Calculated properties

DFT (PBEsol) predicts that TiTaC2 (P4/mmm, tetragonal) (lattice parameters set to ZrTaC2 values) has a near-Fermi-level density of states (DOS, window half-width ≈ 0.2 eV) of 0.335 states/eV per atom and a ⟨vF⟩ of 6.330 10⁵ m/s.

rev-vdW-DF2 gives NaN3 (C2/m, monoclinic) (under 4.5 GPa) (remark: doubtful) an average electron effective mass of 1.11 m₀.

r2SCAN meta-GGA gives Hf2Ti2VN5 (C2/m) (+2% biaxial strain in the (001) plane) a longest Hf bond length in the first coordination shell of 2.269 angstrom and a strain component in the direction normal to (001) of -1.266 %.

r2SCAN meta-GGA predicts that rutile GeO2 (P42/mnm) (+1% biaxial strain in the (001) plane) has a strain energy of 2.141 meV per atom and a mean in-plane stress σ∥ (positive = tensile) of 4.065 GPa.

optB88-vdW gives TaVC (P3m1, trigonal) (remark: doubtful: it includes the strain energy of another functional's geometry) a formation energy of -0.57 eV/atom.

DFT (PBE) gives Ga3As2Sb (P3m1, trigonal) (ε_biax = -2% in the (0001) plane) a strain component in the direction normal to (0001) of 0.899 %.

DFT (PBEsol) gives CoMo (Pm-3m, cubic) a formation energy of 0.31 eV/atom.

DFT (PBEsol) gives ordered Cd0.2Zn0.8O (Cm, monoclinic) (ε_biax = +0.8% in the (001) plane) (remark: doubtful: the gap is so narrow that the bands may be inverted) a hole conductivity effective mass (directional harmonic mean) of 0.182 m₀.

In experiments on CrPb2O5 (C2/m), the volume is 15.86 Å³/atom (diffraction). DFT-LDA gives phoenicochroite (CrPb2O5) a V/N of 15.2 A^3/atom.

r2SCAN meta-GGA predicts that In7GaGeSe7 (P3m1, trigonal) (remark: doubtful: it includes the strain energy of another functional's geometry) has a formation energy of -0.50 eV/atom.

DFT-LDA predicts that AlB5N3P3 (Cm, monoclinic) (ε_biax = -0.8% in the (001) plane) has a calculated energy band gap of 0.37 eV.

GFN1-xTB (tight binding) gives CuPt-ordered Ga0.5Al0.5As (under 0.5 GPa) a V/N of 22.6 A^3/atom.

Experimentally, unstrained NbAs2 (C2/m) has a volume of 18.01 Å³/atom (295 K, diffraction). PET-OMat-S+D3(BJ) (machine-learned potential) gives NbAs2 (C2/m, monoclinic) (uniaxial [100] strain of +1%) a V/N of 17.9 A^3/atom.

TPSS predicts that Hf4CN3 (Cmmm, orthorhombic) has a near-Fermi-level density of states (DOS, window half-width ≈ 0.2 eV) of 0.243 states/eV per atom.

DFT (PBE) gives Zr2SnPtS8 (C2/m) an a of 12.28 angstrom, a lattice parameter b of 7.373 angstrom, a lattice parameter c of 7.343 angstrom, a D_calc of 4.479 g/cc, an average nearest-neighbor distance of 2.483 angstrom and a cell angle beta (conventional cell) of 122.9 deg.

DFT (PBE) predicts that InCu3O2 (P2) (+1.2% biaxial strain in the (001) plane) has a longest O bond length in the first coordination shell of 1.893 angstrom and a strain component in the direction normal to (001) of -2.065 %.

HSE06 hybrid DFT predicts that Pb2GaNbO6 (Amm2) has a calculated Eg (direct) of 3.102 eV.

DFT (PBE) gives a sheet of MoS2 (+4% biaxial strain in its plane) an E_vac − E_CBM of 4.86 eV.

r2SCAN meta-GGA predicts that In2Ga2P3As (R3m, rhombohedral) (uniaxial [0001] strain of -1.5%) has an a of 4.059 angstrom, a lattice parameter c of 39.32 angstrom, a D_calc of 4.766 g/cc, an average nearest-neighbor distance of 2.426 angstrom, a smallest first-neighbour distance of indium of 2.507 angstrom and a longest In bond length in the first coordination shell of 2.596 angstrom.

DFT (PBE) predicts that Ni8In3Bi (P-6m2, hexagonal) has a V/N of 14.5 A^3/atom.

Experimentally, Ta2O5 (phase not stated) at ambient pressure has a band gap of 3.9 eV. HSE06@PBE predicts that Ta2O5 (I4/mmm) (at 6 GPa) has a calculated energy band gap of 3.56 eV.

vdW-DF-cx gives Ba2ZrNbO6 (P4/mmm, tetragonal) a near-Fermi-level density of states (DOS, window half-width ≈ 0.2 eV) of 0.239 states/eV per atom.

GLLB-SC predicts that ZnSiN2 (P3m1) has a calculated Eg (direct) of 1.735 eV.

DFT (PBEsol) predicts that LaYAlGaO6 (R3, rhombohedral) (ε_biax = +3% in the (0001) plane) has a calculated Eg (direct) of 3.681 eV.

PET-OMAD-S (machine-learned potential) predicts that TiWO5 (Amm2) (-1.2% biaxial strain in the (001) plane) has a strain energy of 5.971 meV per atom and a mean in-plane stress σ∥ (positive = tensile) of -6.285 GPa.

optB88-vdW predicts that cadmoselite (CdSe) (uniaxial [0001] strain of +3%) has a lowest q = 0 optical phonon frequency ν_opt (minus sign if imaginary) of 26.66 cm^-1.

In the lab, unstrained TiAg (P4/mmm) shows a volume of 17.17 Å³/atom (diffraction). DFT (PBEsol) gives B11 TiAg (P4/nmm, tetragonal) (ε_biax = +1.6% in the (110) plane) a V/N of 16.7 A^3/atom.

Experimentally, Ba3In2O6 (I4/mmm) has a volume of 17.29 Å³/atom (diffraction). MACE-MPA-0 (machine-learned potential) predicts that Ba3In2O6 (I4/mmm, tetragonal) has a V/N of 18.1 A^3/atom.

PBE+D3(BJ) gives Ti2Sn3S5Se5 (P3m1, trigonal) (under biaxial strain of +3% in the (0001) plane, other dimensions fixed) a strain energy of 17.18 meV per atom and a mean in-plane stress σ∥ (positive = tensile) of 3.951 GPa.

DFT (PBEsol) gives Ni3TeO6 (R3, rhombohedral) (ε_biax = -1% in the (0001) plane) (remark: doubtful: the gap is so narrow that the bands may be inverted) an average electron effective mass of 0.46 m₀.

DFT (PBE) gives ordered In0.75Ga0.25As (Cm, monoclinic) a V/N of 28.1 A^3/atom.

HSE06@PBE predicts that spinel MgRh2O4 (Fd-3m, cubic) (uniaxial [001] strain of -2%) (remark: doubtful: the step to a band edge, which was taken from another method's bands, may not hold here) has a calculated energy band gap of 2.87 eV.